DFT results

Within rVV10, Sc3VO4Br4 in Fmm2 (at 6 GPa) is found to have an atomic volume of 17.9 Å³ per atom. Within optB86b-vdW, intermetallic TiIn₃ in I4/mmm is found to have an atomic volume of 21.0 Å³ per atom. Within hybrid DFT (HSE06), the cobalt aluminum silicide Co₂AlSi₂ in P3̄m1 ((101̄0) in-plane biaxial strain of +0.75%) is found to have an atomic volume of 12.0 Å³ per atom. Within hybrid DFT (HSE06), Zr₃Ti₃Ge₂P in P6̄2m is found to have an atomic volume of 17.3 Å³ per atom. Within DFT (LDA), paraelectric barium monoaluminate is found to have an atomic volume of 14.4 Å³ per atom. Experimentally, it has a volume of 14.82 Å³/atom (diffraction). niobia in C2/m (ε_[001] = +1%, uniaxial) was studied in DFT (r2SCAN), where its atomic volume equals 17.5 Å³ per atom. In experiments on unstrained Nb2O5 (C2/m), the volume is 14.64 Å³/atom (diffraction). intermetallic ZrVBi in I4/mmm was studied in DFT (r2SCAN), where its atomic volume equals 21.8 Å³ per atom. intermetallic Mg₃HfZr₂Ni₆ in Immm was studied in mBEEF, where its atomic volume equals 14.7 Å³ per atom. ZnGePAs in R3m was studied in DFT-PBEsol, where its atomic volume equals 21.1 Å³ per atom. Within vdW-DF3-opt2, the strontium aluminum gallium silicide SrAl₂GaSi in I4mm is found to have an atomic volume of 20.5 Å³ per atom. Ba₃SnS₄O in R3m was studied in hybrid DFT (HSE06), where its atomic volume equals 30.5 Å³ per atom. K₄H₂ClBr in P2/m was studied in DFT (r2SCAN), where its atomic volume equals 28.5 Å³ per atom.